DFT results

Within DFT-PBEsol, a (010) slab of Cd4HgS3Se2 (Imm2) (t_film = 10.5 Å) is found to have a theoretical Eg of 1.06 eV.

Within r2SCAN+rVV10, a (100) slab of Mg2HfO4 (C2/m) (t_film = 5.3 Å) is found to have an E_vac − E_CBM of 1.79 eV.

Within hybrid DFT (HSE06), Zr3VIn2C2 (P3m1) (remark: doubtful: it includes the strain energy of another functional's geometry) is found to have a formation energy from the elements of -0.70 eV atom⁻¹.

SrTa4O11 (P6_322) was studied in DSH, where its theoretical maximum gap around the Fermi energy equals 6.162 eV and its theoretical energy of the lowest unoccupied state relative to the highest occupied state equals 6.162 eV.

Nb substituting for Zr (13-fold site) in Zr3AgZn2 (P4/mmm) (1 in 12) was studied in PBEsol+DMFT, where its largest persistent d-electron local moment in the paramagnet equals 0.202 μB and its largest instantaneous d-shell magnetic moment equals 1.827 μB.

A (11-20) slab of MoPd3 (R-3m) (t_film = 5.5 Å) was studied in vdW-DF-cx, where its theoretical Eg equals 0.00 eV.

In the lab, undoped BeO (wurtzite, P63mc) shows a band gap of 10.6 eV. Within hybrid DFT (HSE06), Ni_Be in wurtzite BeO (P6_3mc) (1 out of 36) (remark: doubtful: the run may have ended in a false, metastable or unconverged electronic or spin state) is found to have a theoretical maximum gap around the Fermi energy of 3.050 eV.

In4HgTe3 (P2/c) was studied in hybrid DFT (HSE06), where its near-Fermi-level density of states (DOS, window half-width ≈ 0.4 eV) equals 0.296 states/eV per atom.

Within DFT (r2SCAN), B_O in MgY3O (C2/m) (1 out of 7) is found to have a near-Fermi-level density of states (DOS, window half-width ≈ 0.4 eV) of 0.706 states/eV per atom.

A (001) slab of CdSnO3 (Pnma) (t_film = 11.0 Å) was studied in r2SCAN+rVV10, where its surface energy σ equals 1.60 J/m^2.

A (101) slab of Zr2Ta2Rh (I4/mmm) (t_film = 13.0 Å) was studied in r2SCAN-L (remark: doubtful: it includes the strain energy of another functional's geometry), where its surface energy σ equals 2.23 J/m^2.

CaInAs (P4/nmm) was studied in PET-OMAD-S (machine-learned potential), where its isotropic shear modulus μ (Hill approximation) equals 19.08 GPa, its VRH Young's modulus equals 49.09 GPa, its elastic stiffness constant C11 equals 61.32 GPa, its elastic stiffness constant C12 equals 47.84 GPa, its elastic stiffness constant C13 equals 12.76 GPa and its elastic stiffness constant C33 equals 77.21 GPa.

S_As in KZnAs (P-6m2) (1 out of 12) was studied in hybrid DFT (HSE06), where its theoretical maximum gap around the Fermi energy equals 1.060 eV and its theoretical energy of the lowest unoccupied state relative to the highest occupied state equals 0.000 eV.

A neutral C vacancy (site 2 of 5) in Zr2Nb2WC5 (Cm) (30-atom cell, from the pure elements) was studied in MACE-MPA-0 (machine-learned potential), where its ΔEf equals 0.35 eV.

Within BLYP, As_S in Rb2NiS2 (Immm) (25% As substitution) (remark: doubtful) is found to have a theoretical maximum gap around the Fermi energy of 0.354 eV.

Within TASK, the (10-10) surface of NbMoSi (P-62m) (17.9 Å film) is found to have a theoretical Eg of 0.00 eV.

Within hybrid DFT (HSE06), the (101) surface of TiTa4Nb5 (P4/mmm) (9.6 Å film) is found to have a theoretical Eg of 0.00 eV.

Within DFT (r2SCAN), V4Ga3Si5 (P1) is found to have a calculated density of 4.963 g/cm3, a mean distance to the closest neighbouring atom of 2.514 Å, a unit-cell parameter a of 5.003 Å, a b lattice parameter of 5.043 Å, a lattice constant c of 8.757 Å and an average bond length from Ga to its 8 closest atoms of 2.676 Å.

Within hybrid DFT (HSE06), a (110) slab of YZrN2 (P4/mmm) (t_film = 7.0 Å) is found to have an electron work function of 1.70 eV.

Within DFT (r2SCAN), a (0001) slab of Ni3Sn-type UPt3 (t_film = 5.0 Å) is found to have a near-Fermi-level density of states (DOS, window half-width ≈ 0.2 eV) of 1.217 states/eV per atom, a spin polarisation of the electronic states near the Fermi level of 71.46 % and a maximum site-projected spin moment of 1.885 μB.

Within PBE0, Se_O in Sr4IrO6 (R-3c) (1 out of 24) is found to have a theoretical energy of the lowest unoccupied state relative to the highest occupied state of 2.110 eV, a total spin moment ms of the cell of 4 μB and a maximum site-projected spin moment of 0.601 μB.

Within hybrid DFT (HSE06), Ba3ZrRu2O9 (P6_3/mmc) is found to have a formation energy from the elements of -2.33 eV atom⁻¹.

Within r2SCAN+rVV10, Ta2NbSe6H3 (Cm) is found to have a hole effective mass (harmonic mean over directions) of 0.889 m_0.

A (101) slab of Ti2Cr (I4/mmm) (t_film = 11.6 Å) was studied in r2SCAN+rVV10, where its surface energy σ equals 2.74 J/m^2.